Calculated properties

## trigonal CdZn2S3 [P3m1], biaxial ε∥ = -2.4%, (0001) plane
PET-MAD-S 1.6 (machine-learned potential) results
ΔE vs. the undeformed cell: 9.820 meV per atom
half-trace of the in-plane stress tensor (compression negative): -3.128 GPa

## cubic germanium nitride [Fd-3m], fixed Si3N4 cell
PET-OMat-S (machine-learned potential) results
isotropic aggregate VP: 10.02 km s⁻¹
aggregate shear-wave velocity VS: 5.281 km s⁻¹
elastic Debye temperature θD: 863.6 K

## cubic Mg3Cr4O6F6 [I-43m]
PBE+U results
lattice constant a: 8.098 Å

## orthorhombic TaNbP2 [Imm2], ordering with Imm2 symmetry, 50% of pairs unlike
optB88-vdW results
remark: doubtful: it includes the strain energy of another functional's geometry
total energy with respect to the Imm2 configuration with 33% unlike-atom pairs: -0.452 meV per atom

## cubic cadmium selenide [F-43m]
DFT-PBEsol results
volumetric mass density: 5.640 g/cc
average nearest-neighbor distance ⟨dNN⟩: 2.635 Å
lattice constant a: 6.086 Å
mean bond length between the Se site and its 4 nearest neighbours: 2.635 Å
expt.: density = 5.66 g/cm³ (zinc blende), a = 6.05 Å (cubic, 300 K)

## orthorhombic Sr2SmFeO5 [Cmc2_1]
PBE+U results
lattice constant a: 7.780 Å
unit-cell parameter b: 13.10 Å
unit-cell edge length c: 5.879 Å

## monoclinic LiPd2FeO4 [C2/m]
DFT-PBEsol results
cell volume per atom: 10 A^3/atom

## LaGdV2O6 [P4/mmm]
HSEsol results
remark: not the ground state; doubtful
total magnetic moment per atom: 1.1 Bohr magnetons per atom

## CdZn [P-6m2]
DFT-PBEsol results
remark: without LO-TO splitting
highest phonon wavenumber at q = 0 (without LO–TO splitting): 157 cm⁻¹

## CuBiBr4 [R-3m]
DFT-r2SCAN results
remark: doubtful
conduction-band effective mass: 0.54 m0

## Mg2LaSbO6 [R-3]
DFT-PBEsol results
remark: doubtful
unit-cell edge length c: 14.38 Å

## tetragonal NaAuRe2O8 [I-4]
DFT-PBEsol results
C11: 55.55 GPa
C12: 20.75 GPa
C13: 36.53 GPa
C33: 65.66 GPa
C44: -2.17 GPa

## rhombohedral ZnHfO3 [R3c]
DFT-PBEsol results
orientationally averaged effective hole mass (harmonic average): 1.921 m0

## BiSbSe2Te, sheet, -1% biaxial strain in its plane
optB86b-vdW results
calculated minimum direct energy gap: 1.177 eV

## C38-type manganese aluminum germanide, ε_[001] = -2%, uniaxial
DFT-PBEsol results
strain averaged over the two transverse directions: 0.543 %

## trigonal Ba2SrTi3O9 [P3m1], biaxial ε∥ = +1.5%, (001) plane
rigid-ion Morse (force field) results
remark: doubtful
cell volume per atom: 13 A^3/atom

## PbHf2SiO8 [P3m1], on the lattice of PbGe2SiO8
DFT-PBEsol results
calculated minimum direct energy gap: 0.935 eV

## LaTiGe [P4/nmm]
DFT-PBEsol results
enthalpy of formation: -0.6 eV per atom

## Sn3GeSi2N8 [Pm]
SevenNet-0 (machine-learned potential) results
bulk modulus K: 116 GPa

## hexagonal MoCu5 [P6_322]
PET-MAD-S 1.6 (machine-learned potential) results
remark: without LO-TO splitting
highest phonon wavenumber at q = 0 (without LO–TO splitting): 242 cm⁻¹

## antifluorite magnesium plumbide, ε_[110] = -1%, uniaxial
DFT-PBEsol results
calculated band gap Eg: 0.0 eV

## trigonal YScAl2O6 [P-3m1]
DFT-PBE results
bulk modulus K: 182 GPa

## gallium nitride
DFT (LDA) results
C33: 411.3 GPa
C44: 96.32 GPa
Voigt-Reuss-Hill Poisson ratio ν_VRH: 0.265
empirical Vickers hardness estimate: 17.10 GPa
isotropic aggregate VP: 7.520 km s⁻¹
aggregate shear-wave velocity VS: 4.251 km s⁻¹
expt.: C33 = 398 GPa (wurtzite, single crystal, bulk), C44 = 105 GPa (wurtzite), Poisson's ratio = 0.183 (298 K), Vickers hardness = 15.1 GPa, longitudinal speed of sound = 7.799 km/s (single crystal, average of measured single-crystal elastic constants), transverse speed of sound = 4.44 km/s (from the single-crystal elastic constants)

## CuSc2Al3O8 [P1]
HSEsol results
calculated minimum direct energy gap: 3.628 eV